Simulation summary

Ag3NbS4 [I-43m] by WC -> calculated minimum vertical band gap 1.172 eV
SnC2N2S2 [P-1] by DFT-HSE06 -> calculated minimum vertical band gap 3.241 eV [experiment: optical gap 3.37 eV (powder, diffuse reflectance)]